| Crystal | Symmetry | Case | Functional | Remark | Result | experiment |
|---|---|---|---|---|---|---|
| SnGe3 | P3m1 | - | DFT (PBE) | - | unit-cell parameter a 4.219 Å; c-axis length 6.972 Å; mass density 5.199 g/cm³; nearest-neighbor distance averaged over all atoms 2.551 Å; d$_{min}$ (non-H atoms only) 2.509 Å | - |
| manganese dioxide (MnO$_2$) | - | slab cut parallel to the (100) plane, roughly 9 Å in thickness, outermost O sites occupied by S | DFT-LDA | - | work function Φ 6.01 eV | - |
| Li$_2$GaPTe | P4/mmm | - | DFT (PBEsol) | - | unit-cell parameter a 3.567 Å; c-axis length 7.684 Å; mass density 4.112 g/cm³; nearest-neighbor distance averaged over all atoms 2.545 Å; separation of the closest pair of atoms 2.439 Å | - |
| vanadium dioxide (VO$_2$) | - | slab cut parallel to the (100) plane, roughly 9 Å in thickness, outermost O sites occupied by S | DFT (r2SCAN) | - | total magnetic moment per atom 0.34 Bohr magnetons per atom | - |
| NaAgSe | P4/nmm | - | DFT (r2SCAN) | - | calculated max. energy gap near E$_F$ 0.602 eV; calculated E$_{gap}$ (HOMO-LUMO) 0.602 eV | - |
| chalcopyrite copper gallium diselenide | - | neutral Ga-on-Cu antisite defect, 32-atom supercell, referenced to the pure elements | PET-MAD-S 1.6+D3(BJ) (machine-learned potential) | - | defect formation energy 0.98 eV | - |
| InGa$_2$Al$_3$As$_2$P$_4$ | P1 | - | optB88-vdW | doubtful: it includes the strain energy of another functional's geometry | ΔE$_f$ -0.50 eV/atom | - |
| ordered Sn$_{0.25}$Si$_{0.75}$ | R3m | - | DFT (r2SCAN) | - | unit-cell parameter a 4.043 Å; c-axis length 19.91 Å | - |
| bcc indium | - | - | DFT-LDA | - | electronic DOS in a window of about ±0.4 eV centered on the Fermi energy 0.447 states/eV per atom; isotropically averaged Drude plasma energy 10.93 eV; direction-averaged ρλ 6.587 10⁻¹⁶ Ω m² | In (I4/mmm): plasma energy 10.9 eV (unrestricted Drude plus two-Lorentz fit) |
| CdHgS2 | P3m1 | neutral S interstitial, 36-atom cell, from the pure elements | DFT (PBEsol) | - | defect formation energy 1.23 eV | - |
| ordered Sn$_{0.5}$Ge$_{0.5}$Se$_{0.5}$Te$_{0.5}$ | Pmc2$_1$ | - | HSE06@PBE | - | calculated E$_g$ 0.93 eV | - |
| Cd$_2$HgS$_2$Se(11$\bar{2}$0) surface | P3m1 | 4.3 Å thick film | DFT (PBE) | - | surface energy γ 0.20 J/m^2 | - |
| SrSi6N8 | Imm2 | - | HSE06@PBE | - | calculated max. energy gap near E$_F$ 4.490 eV; calculated E$_{gap}$ (HOMO-LUMO) 4.490 eV | band gap 3.6 eV (powder, diffuse reflectance edge) |
| cobalt (Co) | Fm$\bar{3}$m | (110) facet, 7.5 Å thick film | DFT (PBEsol) | - | electronic DOS in a window of about ±0.2 eV centered on the Fermi energy 1.118 states/eV per atom; spin polarization near the Fermi level -73.89 %; maximum atom-resolved spin moment 1.872 μB | - |
| Al$_3$Ag(111) surface | Pm$\bar{3}$m | 18.8 Å thick film | RPBE+D3 | doubtful | electronic DOS in a window of about ±0.2 eV centered on the Fermi energy 0.406 states/eV per atom | - |
| MgPb$_3$I$_8$ | P2/m | two-dimensional (2D) nanosheet, 2 ML | PBE+D3(BJ) | - | ionization potential (IP) 6.09 eV | - |
| ordered W$_{0.5}$Mo$_{0.5}$SSe | P3m1 | neutral S-on-Mo antisite defect, 24-atom supercell, referenced to the pure elements | PBE+D3(BJ) | - | defect formation energy 5.56 eV | - |
| AuCu3-type ScIn3 | Pm-3m | (111) surface, 5.1 Å film | DFT (PBEsol) | - | work function Φ 3.84 eV | - |
| alpha-platinum dioxide | P$\bar{3}$m1 | two-dimensional (2D) nanosheet, 4 ML | r²SCAN+D3(BJ) | - | hole effective mass (harmonic mean over directions) 1.928 m_0 | - |
| CdHg4Se4Te | Imm2 | - | PET-MAD-S 1.6+D3(BJ) (machine-learned potential) | - | ΔE$_f$ -0.31 eV/atom | - |
| alpha-tin monoxide | - | N-on-O substitution, +1.2% equibiaxial strain parallel to (001), N doping level 6.25% | PBE+D3(BJ) | - | unit-cell parameter a 3.883 Å; c-axis length 4.701 Å; mean distance between the dopant and its 4 nearest neighbours 2.189 Å; atomic volume change ΔΩ/Ω$_0$ -0.377 % | - |
| Cu4OS | P-43m | - | PBE+U | - | calculated minimum direct energy gap 1.327 eV | - |
| ordered W$_{0.5}$Mo$_{0.5}$Te$_2$ | Pmmn | two-dimensional (2D) nanosheet, 2 ML | rev-vdW-DF2 | - | energy of cleavage 0.38 J/m^2 | - |
| lanthanum iodide (LaI$_3$) | R$\bar{3}$ | two-dimensional (2D) nanosheet, 1 ML | vdW-DF-cx | - | CBM depth below vacuum 3.77 eV | - |
| WMo$_2$ | Fmmm | - | DFT (PBEsol) | - | volume 15.5 Å^3/atom | - |
| TiNiGe2 | Pmn21 | (100) surface, 9.7 Å film | MACE-MPA-0 (machine-learned potential) | - | surface energy γ 1.20 J/m^2 | - |
| LaPd$_2$In(10$\bar{1}$0) surface | P6$_3$/mmc | 4.0 Å thick film | DFT (PBEsol) | - | electronic DOS in a window of about ±0.2 eV centered on the Fermi energy 0.732 states/eV per atom | - |
| Hf$_2$TaNbWC$_5$ | Cm | - | r²SCAN+rVV10 | doubtful: it includes the strain energy of another functional's geometry | ΔH$_{mix}$ relative to Hf$_2$TaNb$_2$C$_5$ (C2/m) and Hf$_2$TaW$_2$C$_5$ (C2/m) 0.409 meV per atom | - |
| CdBiO2Br | P21/m | - | PET-OMAD-S (machine-learned potential) | - | volume 19.8 Å^3/atom | - |
| BiSbTe$_3$ | P2$_1$/m | two-dimensional (2D) nanosheet, 1 ML | PBE+D3(BJ) | - | ionization potential (IP) 5.09 eV | - |
| K$_5$Ca$_2$Bi$_3$ | I4/mmm | - | PET-OMAD-S (machine-learned potential) | without LO-TO splitting | top zone-centre optical mode 168 cm-1 | - |
| ordered Ga$_{0.25}$Al$_{0.75}$P$_{0.5}$Sb$_{0.5}$(11$\bar{2}$0) surface | R3m | 8.3 Å thick film | DFT (PBE) | - | CBM depth below vacuum 4.13 eV | - |